First-principles data

Crystal, Space group, System, Method, Remark, Result, experiment
InGaO3, "R3c, #161", uniaxial strain ∥ [0001]: +3%, HSE06@PBE, -, calculated Eg^dir 3.214 eV, "unstrained InGaO3 (β-Ga2O3 type, C2/m): band gap 3.3 eV (approximate)"
CoCaCr4O8, "F-43m, #216", -, r2SCAN, not the ground state; doubtful, direction-averaged hole mass mh (harmonic mean) 5.147 mₑ, -
Ta2Nb3C2N3, "Amm2, #38", (001) in-plane biaxial strain of +1%, RPBE, -, DOS within ~0.2 eV of EF 0.507 states/eV per atom, -
Ca2NF (calcium nitride fluoride), "P-3m1, #164", -, PET-MAD-S 1.6 (machine-learned potential), -, formation energy -2.18 eV/atom, -
Na3LiCl4, "P-43m, #215", -, PBE, -, compression modulus 18 GPa, -
2H-copper gallium oxide, -, -, LDA, -, calculated Eg^dir 1.780 eV, "CuGaO2 (Pna21): optical gap 1.47 eV (at an unstated temperature, by diffuse reflectance, on a powder)"
Fe4O3F5, Amm2, -, PBEsol, doubtful, DOS within ~0.4 eV of EF 0.388 states/eV per atom; spin polarization near EF -7.36 %, -
Ti7IrSi8, Pm, +0.5% biaxial strain in the (001) plane, PBEsol, -, longest Ti bond length in the first coordination shell 2.730 Å; strain component in the direction normal to (001) -0.499 %, -
Cd2MnSeTe2, "Imm2, #44", -, PBEsol, doubtful: the gap is so narrow that the bands may be inverted, direction-averaged hole mass mh (harmonic mean) 0.106 mₑ, -
SrCaTi2O6, "P4mm, #99", (001) in-plane biaxial strain of +1.2%, r2SCAN, doubtful, volume 11.9 Å³ per atom, -
YNbO4, P-4m2, at 20 GPa, GW (G0W0 from PBE), -, calculated bandgap 2.72 eV, "YNbO4 (C2/c) at ambient pressure: band gap 4.1 eV (powder, absorption edge and luminescence excitation)"
InAlB2N4, Pm, +3% biaxial strain in the (010) plane, PBE, doubtful, direction-averaged hole mass mh (harmonic mean) 0.312 mₑ, -
MgSiO3, C2/m, +0.75% uniaxial strain along [010], PBEsol, -, CBM effective mass 0.42 mₑ, -
Ge2HfSiN4O2, "P1, #1", "ε = +2% along [010], all other strain components zero", PBE, -, calculated Eg^dir 2.617 eV, -
In3PSb2, I-4m2, -, SevenNet-0 (machine-learned potential), -, lowest optical phonon frequency at Γ (imaginary shown as negative) 40.91 cm-1, -
CsVO2F2, "Pnma, #62", -, PBE+U, -, formation energy -2.74 eV/atom, -
SrCaAsI, Pmm2, +1% biaxial strain in the (001) plane, LAK, -, direction-averaged hole mass mh (harmonic mean) 0.910 mₑ, -
WMo3S3Te5, "Pm, #6", -, vdW-DF, -, direction-averaged hole mass mh (harmonic mean) 2.065 mₑ, -
CuAl4, I4/mmm, -, PBE, -, crystal density 3.716 g/cm³; ⟨dNN⟩ 2.710 Å; lattice constant a 2.843 Å; unit-cell parameter c 18.96 Å; average Al-site bond length (first coordination sphere) 2.794 Å, -
NaNiF3 (sodium nickel fluoride), "Cmcm, #63", -, PBEsol, -, maximum spin magnetic moment on a single atom 1.642 μB, "NaNiF3 (orthorhombic, Pnma): ordered moment 2 μB (for Ni, 4.2 K)"
phenacite-type germanium nitride, -, -, LDA, doubtful: it includes the strain energy of another functional's geometry, formation energy -0.38 eV/atom, Ge3N4 (phase not stated): formation enthalpy -61.9 kJ/mol (298 K)
Cs2SrV4O12, "P4/mmm, #123", at a pressure of 3 GPa, PBEsol, -, lowest optical phonon frequency at Γ (imaginary shown as negative) -47.50 cm-1; mean high-frequency relative permittivity 3.443; polarization-averaged long-wavelength refractive index 1.856; birefringence n∥ − n⊥ relative to the optic axis -0.029, -
FeNiB2, "I-4m2, #119", "+3.6% biaxial strain in (100), no Poisson relaxation", PBE, -, net magnetic moment μ 0.34 μB/atom, -
WGe2SiO8, "Immm, #71", -, PET-MAD-S 1.6 (machine-learned potential), -, lowest optical phonon frequency at Γ (imaginary shown as negative) 164.4 cm-1, -
spinel cadmium chromium sulfide, "Fd-3m, #227", (001) in-plane biaxial strain of +1%, PBEsol+U, -, maximum spin magnetic moment on a single atom 2.945 μB, "unstrained CdCr2S4 (normal cubic spinel, Fd-3m): ordered moment 3 μB (single crystal, for Cr, 2 K, SQUID magnetometry)"
wurtzite cadmium sulfide, "P6_3mc, #186", -, r2SCAN, -, volume 25.4 Å³ per atom, volume 25.12 Å³/atom (diffraction)
TaAsO, "C2/m, #12", -, SevenNet-l3i5 (machine-learned potential), -, G_VRH 19.79 GPa; E_Hill 54.90 GPa, -
HfTi3O8, "Cmmm, #65", (010) in-plane biaxial strain of -0.75%, PBE, doubtful, CBM effective mass 1.04 mₑ, -
Re2S3Se, "P3m1, #156", at a pressure of 1.5 GPa, PBE+D3(BJ), -, volume 16.9 Å³ per atom, -
VWGe2Si2, "Amm2, #38", -, PBE, -, volume 14.2 Å³ per atom, -
Pt3Zn3Sb2, "Pmm2, #25", at a pressure of 4 GPa, optB88-vdW, -, volume 17.9 Å³ per atom, -
Mg2CaHgS4, "R3m, #160", -, PBE, -, CBM effective mass 0.42 mₑ, -